1. orthorhombic Rh$_{6}$NiAl$_{5}$ [Cmmm]: PBEsol lowest zone-center optical phonon frequency (negative if imaginary) 109.6 cm^-1
2. Cu3Au-type TaIr$_{3}$, Nb substituting for Ta (NbTa), 1 in 8: PET-OMat-S (machine-learned potential) energy of substitution 0.39 eV
3. trigonal RbFeGaF$_{6}$ [P312], neutral Rb self-interstitial (Rb$_\text{i}$), 27-atom cell, from the pure elements: PBEsol formation energy E$_{f}$ -0.21 eV
4. rhombohedral Sc$_{2}$S$_{3}$ [R$\bar{3}$c], Co substituting for Sc (CoSc), 1 in 16: HSE06 calculated widest band gap in the vicinity of the Fermi level 1.920 eV, calculated ε(lowest unoccupied) − ε(highest occupied) 1.920 eV; vs observed: undoped Sc2S3 (Fddd): band gap = 2.8 eV
5. hexagonal Hf$_{5}$CuSb$_{3}$ [P6$_{3}$/mcm], neutral Hf on the Cu site (HfCu), 36-atom cell: r2SCAN electronic density of states near the Fermi level (within about 0.4 eV) 0.576 states/eV per atom
6. orthorhombic UMoC$_{2}$(001) surface [Pnma], 16.5 Å film: PBEsol work function Φ 4.80 eV
7. InGaS2 [Cm], sheet, 3 layers: HSE06+D3 cleaving energy 0.27 J m⁻²
8. YCu4 [I4/mmm]: PBEsol formation enthalpy -0.12 eV/atom
9. orthorhombic Ba$_{2}$SiTe$_{4}$ [Ama2]: PBEsol volume 37.2 Å³ per atom
10. tetragonal HfV$_{2}$Ga$_{4}$(101) surface [I4/mmm], 12.0 Å film: HSE06 calculated energy gap 0.00 eV; vs observed: bulk HfV2Ga4 (I4/mmm): band gap = 0 eV (a metal, no gap)
11. orthorhombic ordered ZrPtSi$_{0.5}$Ge$_{0.5}$ [Pmn2$_{1}$]: PET-OMat-S (machine-learned potential) incompressibility 172 GPa
12. BiTaO4 [P-1], P substituting for O (site 3 of 8), 1 in 16: r2SCAN total spin moment per cell 1 μ_B, maximum site-projected spin moment 0.539 μ_B